Simulation summary

- tetragonal ordered Cs0.5Rb0.5Br (space group P4/mmm): PBE isotropic shear modulus μ (Hill approximation) 6.47 GPa, polycrystalline Young's modulus (Hill) 16.64 GPa, elastic constant C11 29.34 GPa, elastic constant C12 4.58 GPa, elastic constant C13 4.84 GPa, elastic constant C33 29.78 GPa
- monoclinic SnCSi6 (space group Pm): MACE-MPA-0 (machine-learned potential) isotropic shear modulus μ (Hill approximation) 40.70 GPa, polycrystalline Young's modulus (Hill) 103.4 GPa, maximum zone-centre vibrational frequency of the computational cell 584.7 cm⁻¹, Poisson's ratio νH in the Hill approximation 0.271, empirically predicted hardness HV 6.146 GPa, longitudinal wave speed cL in a polycrystal 6.360 km/s
- tetragonal Cs2SnBrCl5 (space group I4mm): PET-OMat-S (machine-learned potential) isotropic shear modulus μ (Hill approximation) 4.26 GPa, polycrystalline Young's modulus (Hill) 10.88 GPa, maximum zone-centre vibrational frequency of the computational cell 278.7 cm⁻¹, ΔE_mix vs. Fm-3m Cs2SnCl6 and Fm-3m Cs2SnBr6 1.795 meV/atom, Poisson's ratio νH in the Hill approximation 0.278, longitudinal wave speed cL in a polycrystal 2.038 km/s
- tetragonal ordered Mg0.2Zn0.8S (space group I-4): MACE-MPA-0 (machine-learned potential) isotropic shear modulus μ (Hill approximation) 27.32 GPa, polycrystalline Young's modulus (Hill) 72.22 GPa, elastic constant C11 96.71 GPa, elastic constant C12 48.17 GPa, elastic constant C13 57.65 GPa, elastic constant C33 87.86 GPa
- Zn4CdS4Se (space group Cm): Stillinger-Weber (force field) isotropic shear modulus μ (Hill approximation) 31.46 GPa, polycrystalline Young's modulus (Hill) 82.84 GPa, maximum zone-centre vibrational frequency of the computational cell 456.1 cm⁻¹, ΔE_mix vs. Imm2 Cd5S4Se and Imm2 Zn5S4Se 12.80 meV/atom, Poisson's ratio νH in the Hill approximation 0.317, longitudinal wave speed cL in a polycrystal 5.105 km/s
- orthorhombic ordered Hf0.5Ti0.5Si2 (space group Amm2): MACE-MPA-0 (machine-learned potential) isotropic shear modulus μ (Hill approximation) 108.1 GPa, polycrystalline Young's modulus (Hill) 261.6 GPa
- trigonal MgHgZnTe3 (space group P3m1): PET-MAD-S 1.6 (machine-learned potential) isotropic shear modulus μ (Hill approximation) 15.74 GPa, polycrystalline Young's modulus (Hill) 41.74 GPa, elastic constant C11 63.89 GPa, elastic constant C12 28.24 GPa, elastic constant C13 25.50 GPa, elastic constant C33 73.86 GPa
- Pd4Sb4Te3Se (space group R3): PET-MAD-S 1.6 (machine-learned potential) isotropic shear modulus μ (Hill approximation) 29.33 GPa, polycrystalline Young's modulus (Hill) 77.73 GPa, maximum zone-centre vibrational frequency of the computational cell 177.1 cm⁻¹, ΔE_mix vs. P213 PdSbSe and P213 PdSbTe 8.193 meV/atom, Poisson's ratio νH in the Hill approximation 0.325, longitudinal wave speed cL in a polycrystal 3.743 km/s
- rhombohedral La2AlPt3 (space group R-3m): PET-OMat-S (machine-learned potential) isotropic shear modulus μ (Hill approximation) 32.54 GPa, polycrystalline Young's modulus (Hill) 89.41 GPa, maximum zone-centre vibrational frequency of the computational cell 269.4 cm⁻¹, ΔE_mix vs. Fd-3m LaAl2 and Fd-3m LaPt2 -135.1 meV/atom
- monoclinic CdTiCl6 (space group C2): LDA isotropic shear modulus μ (Hill approximation) 7.67 GPa, polycrystalline Young's modulus (Hill) 20.01 GPa, Poisson's ratio νH in the Hill approximation 0.304
- Ga2Al2As3Sb (space group Pmm2): GFN1-xTB (tight binding) isotropic shear modulus μ (Hill approximation) 26.13 GPa, polycrystalline Young's modulus (Hill) 68.66 GPa, Poisson's ratio νH in the Hill approximation 0.314, empirically predicted hardness HV 3.945 GPa, longitudinal wave speed cL in a polycrystal 4.524 km/s, speed of sound (shear waves, polycrystal) 2.356 km/s
- In3AlGa2S3Se3 (space group Cm): PET-OMat-S+D3(BJ) (machine-learned potential) isotropic shear modulus μ (Hill approximation) 18.45 GPa, polycrystalline Young's modulus (Hill) 46.02 GPa, maximum zone-centre vibrational frequency of the computational cell 362.9 cm⁻¹, ΔE_mix vs. P3m1 InGaSSe and P3m1 InAlSSe -2.852 meV/atom
- fcc strontium: SevenNet-l3i5 (machine-learned potential) isotropic shear modulus μ (Hill approximation) 6.76 GPa, polycrystalline Young's modulus (Hill) 16.56 GPa, elastic constant C11 14.24 GPa, elastic constant C12 7.95 GPa, elastic constant C44 11.21 GPa, Poisson's ratio νH in the Hill approximation 0.225 [experiment: shear modulus 6.08 GPa (fcc, 298 K, annealed), Young's modulus 15.7 GPa, C11 17 GPa (from measured phonon spectra), C12 9.9 GPa (single crystal, 298 K), C44 9.9 GPa (from measured phonon spectra), Poisson's ratio 0.284]
- Ti2Pd3Si2 (space group R3m): PET-OMat-S (machine-learned potential) isotropic shear modulus μ (Hill approximation) 21.58 GPa, polycrystalline Young's modulus (Hill) 61.03 GPa, elastic constant C11 204.2 GPa, elastic constant C12 152.5 GPa, elastic constant C13 95.81 GPa, elastic constant C33 104.1 GPa
- hexagonal RbTiPBr2 (space group P-6m2): PET-OMat-S (machine-learned potential) isotropic shear modulus μ (Hill approximation) 9.92 GPa, polycrystalline Young's modulus (Hill) 27.19 GPa, elastic constant C11 46.66 GPa, elastic constant C12 41.07 GPa, elastic constant C13 16.15 GPa, elastic constant C33 75.10 GPa
- WMoGe2Si2 (space group C2/m): PET-MAD-S 1.6 (machine-learned potential) isotropic shear modulus μ (Hill approximation) 157.2 GPa, polycrystalline Young's modulus (Hill) 367.4 GPa
- triclinic Al5InP3As3 (space group P1): PET-OMAD-S (machine-learned potential) isotropic shear modulus μ (Hill approximation) 35.99 GPa, polycrystalline Young's modulus (Hill) 92.56 GPa, maximum zone-centre vibrational frequency of the computational cell 426.6 cm⁻¹, ΔE_mix vs. Cm Al2PAs and Cm In2PAs 6.214 meV/atom
- monoclinic ordered RuGe0.5Si0.5 (space group P2_1): PET-OMAD-S (machine-learned potential) isotropic shear modulus μ (Hill approximation) 84.59 GPa, polycrystalline Young's modulus (Hill) 220.2 GPa
- orthorhombic PdNiGe (space group Pmn2_1): MACE-MPA-0 (machine-learned potential) isotropic shear modulus μ (Hill approximation) 25.82 GPa, polycrystalline Young's modulus (Hill) 72.25 GPa, Poisson's ratio νH in the Hill approximation 0.399, longitudinal wave speed cL in a polycrystal 4.011 km/s, speed of sound (shear waves, polycrystal) 1.643 km/s, Debye temperature from elastic wave velocities 231.1 K
- CdZn3Se2Te2 (space group Cmm2): PET-OMAD-S (machine-learned potential) isotropic shear modulus μ (Hill approximation) 21.37 GPa, polycrystalline Young's modulus (Hill) 56.35 GPa
- rhombohedral Co3NiPd4 (space group R-3m): SevenNet-0 (machine-learned potential) isotropic shear modulus μ (Hill approximation) 57.88 GPa, polycrystalline Young's modulus (Hill) 155.4 GPa, elastic constant C11 252.2 GPa, elastic constant C12 111.8 GPa, elastic constant C13 107.0 GPa, elastic constant C33 337.2 GPa
- tausonite (STO): PET-OMat-S+D3(BJ) (machine-learned potential) isotropic shear modulus μ (Hill approximation) 113.0 GPa, polycrystalline Young's modulus (Hill) 279.1 GPa, elastic constant C11 330.6 GPa, elastic constant C12 97.44 GPa, elastic constant C44 110.7 GPa [experiment: shear modulus 117 GPa (perovskite, isotropic aggregate), Young's modulus 267 GPa, C11 318 GPa (cubic, single crystal, 298 K), C12 104 GPa (cubic perovskite, resonant ultrasound spectroscopy), C44 123.6 GPa (single crystal, 293 K, ultrasonic)]
- orthorhombic InGaAl3As5 (space group Imm2): PET-OMAD-S (machine-learned potential) isotropic shear modulus μ (Hill approximation) 32.65 GPa, polycrystalline Young's modulus (Hill) 83.66 GPa
- monoclinic Ge3SnSi2N8 (space group Pm): MACE-MPA-0 (machine-learned potential) isotropic shear modulus μ (Hill approximation) 66.81 GPa, polycrystalline Young's modulus (Hill) 176.3 GPa, maximum zone-centre vibrational frequency of the computational cell 924.1 cm⁻¹, ΔE_mix vs. Pm Ge3Si3N8 and Pm Ge3Sn3N8 23.67 meV/atom, Poisson's ratio νH in the Hill approximation 0.320, empirically predicted hardness HV 10.09 GPa
- trigonal In3GaSe2S2 (space group P3m1): PBE+D3(BJ) isotropic shear modulus μ (Hill approximation) 16.48 GPa, polycrystalline Young's modulus (Hill) 41.81 GPa, elastic constant C11 75.28 GPa, elastic constant C12 23.86 GPa
- HfTi2SiO8 (space group Pm): PBEsol isotropic shear modulus μ (Hill approximation) 121.5 GPa, polycrystalline Young's modulus (Hill) 311.2 GPa, Poisson's ratio νH in the Hill approximation 0.281
- tetragonal BVS4 (space group I-4): PET-OMat-S (machine-learned potential) isotropic shear modulus μ (Hill approximation) 13.55 GPa, polycrystalline Young's modulus (Hill) 33.18 GPa, elastic constant C11 31.92 GPa, elastic constant C12 4.16 GPa, elastic constant C13 18.17 GPa, elastic constant C33 54.43 GPa
- CaZn3Cu2 (space group P6/mmm): PET-MAD-S 1.6 (machine-learned potential) isotropic shear modulus μ (Hill approximation) 37.27 GPa, polycrystalline Young's modulus (Hill) 96.10 GPa, elastic constant C11 110.8 GPa, elastic constant C12 43.47 GPa, elastic constant C13 62.84 GPa, elastic constant C33 135.4 GPa
- Na2LaLuO4 (space group I-4m2): MACE-MPA-0 (machine-learned potential) isotropic shear modulus μ (Hill approximation) 45.75 GPa, polycrystalline Young's modulus (Hill) 117.9 GPa, maximum zone-centre vibrational frequency of the computational cell 426.4 cm⁻¹, ΔE_mix vs. I41/amd NaLaO2 and I41/amd NaLuO2 17.79 meV/atom, Poisson's ratio νH in the Hill approximation 0.289, longitudinal wave speed cL in a polycrystal 5.085 km/s
- monoclinic thorium triselenide (space group P2_1/m): MACE-MPA-0+D3(BJ) (machine-learned potential) (remark: doubtful) isotropic shear modulus μ (Hill approximation) 10.79 GPa, polycrystalline Young's modulus (Hill) 29.23 GPa, Poisson's ratio νH in the Hill approximation 0.355
- monoclinic PtNi4 (space group C2/m): EAM (force field) isotropic shear modulus μ (Hill approximation) 72.24 GPa, polycrystalline Young's modulus (Hill) 193.2 GPa
- hexagonal LaY (space group P-6m2): SevenNet-l3i5 (machine-learned potential) isotropic shear modulus μ (Hill approximation) 10.32 GPa, polycrystalline Young's modulus (Hill) 27.97 GPa, elastic constant C11 43.98 GPa, elastic constant C12 21.67 GPa, elastic constant C13 26.70 GPa, elastic constant C33 54.92 GPa